Crystal  Space group  System  Method  Calculated band gap Eg [eV]  expt.
orthorhombic AgZn2GaO4  I222  -  DFT-HSE06  1.64  -
trigonal GeTe (germanium telluride)  P3m1  sheet, 2L  MS0  1.02  bulk GeTe (R3m): optical gap = 0.5 eV
orthorhombic Rb2NiBi2  Cmcm  -  DFT-PBEsol  0.00  -
Hf6GaBi2  P-62m  (10-10) surface, 13.1 Å film  TASK  0.00  -
trigonal Ta2WCo9(0001) surface  P-3m1  12.4 Å thick  DFT-PBEsol  0.00  -
monoclinic Ag2Cu3Al(110) surface  P2/m  9.4 Å thick  DFT-HSE06  0.00  -
monoclinic Ir2Sb2TeS  P21  -  HSEsol  1.44  -
tetragonal MgFe4Sn6(100) surface  I-42m  9.8 Å thick  HISS  0.00  -
rhombohedral Ga5PAs3Sb(11-20) surface  R3m  4.0 Å thick  DFT-HSE06  2.21  -
tetragonal Ti3WNi2  P4/mmm  -  r2SCAN+rVV10  0.00  -
rhombohedral YInSe2  R3m  -  HISS  1.35  -
tetragonal Sc3VRu4(110) surface  P4/mmm  10.9 Å thick  DFT-HSE06  0.00  -
Au2In2SnBi  R3m  (11-20) surface, 4.6 Å film  DFT-HSE06  0.00  -
Au8InSn2  C2/m  (001) surface, 19.3 Å film  DFT-PBEsol  0.00  -
MgSc3Pd2  -  (110) film, thickness ~12 Å, Cd replacing the outermost Mg atoms  GAM  0.00  -
orthorhombic Pd8Ga2Ge(010) surface  Immm  10.5 Å thick  r2SCAN+SOC  0.00  -
tetragonal BaMgAgGe2(100) surface  I-4m2  4.5 Å thick  HISS+SOC  0.00  -
TiNiAl5  Cm  -  DFT-HSE06  0.00  -
trigonal NaLi3C2O6  P-3m1  -  DD-r2SCANH  7.85  -
rhombohedral V4Mo3  R-3m  -  rMS-RPBEl  0.00  -
monoclinic Cs2Al2P2S(010) surface  C2/m  9.9 Å thick  DFT-PBEsol  1.65  -
tetragonal La2Fe2O3S2(100) surface  I4/mmm  3.9 Å thick  DFT-PBEsol  0.24  -
tetragonal K2CdSnS4  I-4  -  DFT-HSE06  2.98  K2CdSnS4 (monoclinic): band gap = 2.2 eV
In3GaAs4  P3m1  (11-20) surface, 4.2 Å film  HISS+SOC  2.58  bulk In3GaAs4 (alloy, F-43m): band gap = 0.57 eV (13 K, photoluminescence)
tetragonal SrIrCoB2(100) surface  I-4m2  5.6 Å thick  DFT-HSE06  0.00  -
Sc4SiSe3  I4/mmm  (100) surface, 13.5 Å film  HSEsol  0.00  -
monoclinic K2C4N4IBr  C2/m  -  DFT-PBEsol  4.51  -
orthorhombic PdAg2  Pnma  -  HISS  0.00  -
tetragonal V2Se  P4/nmm  sheet, 1-layer  HISS+SOC  0.00  -
Hg3S2Se  P3m1  (11-20) surface, 6.3 Å film  HSEsol+SOC  1.54  -
tetragonal AgCuIn2Te4  I-42m  -  N12-SX  0.67  -
HfSc7As4  I-42m  -  MS-B86bl  0.00  -